formula; symmetry; case; theory; remark; result; measured
AlIn2P2As; I-4m2, no. 119; (001) biaxial strain, ε = -0.8%; DFT (PBEsol); -; volume 24.3 A^3/atom; -
Al2PAsO8; Cmmm, no. 65; -; DD-r2SCANH; -; calculated VBM–CBM gap 5.74 eV; -
AlIn3P3As; Cm, no. 8; -; r2SCAN meta-GGA; -; "ρ_calc 4.489 g cm⁻³; average nearest-neighbour interatomic distance 2.478 Å; length of lattice vector a 13.70 Å; b lattice parameter 4.129 Å; length of lattice vector c 7.163 Å; lattice angle β of the conventional cell 99.95 °"; -
Ba3SrAg4Se6; Cm; -1.5% biaxial strain in the (100) plane, other dimensions held; HSE06 hybrid DFT; -; "average nearest-neighbour interatomic distance 2.842 Å; minimum first-shell coordination distance d_min of Sr 3.075 Å; longest Sr bond length in the first coordination shell 3.183 Å"; -
ordered Ga0.25Al0.75N; P-43m, no. 215; (001) biaxial strain, ε = +1.5%; HSE06 hybrid DFT; -; calculated VBM–CBM gap 4.46 eV; Ga0.25Al0.75N (alloy, wurtzite, P63mc): band gap = 5.25 eV (film, 300 K, deep-UV photoluminescence)
BeZn4SSe4; R3m; -; DFT (PBEsol); -; softest optical mode frequency at q = 0 (negative if unstable) 40.91 cm⁻¹; -
TiCrSi3C5; P3m1, no. 156; (0001) biaxial strain, ε = -0.5%; CHGNet 0.3.0 (machine-learned potential); -; softest optical mode frequency at q = 0 (negative if unstable) 76.43 cm⁻¹; -
Tl4As3Bi; Amm2, no. 38; -; DFT (PBEsol); -; Debye characteristic temperature from elastic data 136.1 K; -
InAg2; Cmcm, no. 63; (001) biaxial strain, ε = -0.75%; DFT (PBEsol); -; volume 18.2 A^3/atom; -
Mg4Rh4PbSi3; I4mm; -; r2SCAN+SOC; -; formation energy from the elements -0.55 eV atom⁻¹; -
Fr2ScInI6; Fm-3m; -; DFT (PBEsol); -; "directionally averaged hole effective mass (harmonic mean) 0.489 m_0; Voigt–Reuss–Hill shear modulus 5.96 GPa; E_Hill 15.84 GPa; C11 35.87 GPa; C12 5.12 GPa"; -
ordered Sc0.5Al0.5N; R-3m, no. 166; -; PET-OMAD-S (machine-learned potential); -; bulk elastic modulus 223 GPa; -
SbBP2; P3m1, no. 156; -; optB88-vdW; -; DOS near E_F (about ±0.2 eV) 0.363 states/eV per atom; -
Bi2Sb2SeSTe4; P2/m, no. 10; -; r2SCAN+D3(BJ); -; "directionally averaged hole effective mass (harmonic mean) 0.140 m_0; maximum zone-centre vibrational frequency of the computational cell 186.9 cm⁻¹; formation energy referenced to the P2/m phases of BiSbSeTe2 and BiSbSTe2 3.957 meV per atom"; -
MoTiTa2P4; Pmm2, no. 25; -; DFT (PBEsol); doubtful; ρ(300 K) 33.9 uOhm cm; -
Li2SrSiSSe3; Cm, no. 8; -; r2SCAN meta-GGA; -; directionally averaged hole effective mass (harmonic mean) 0.690 m_0; -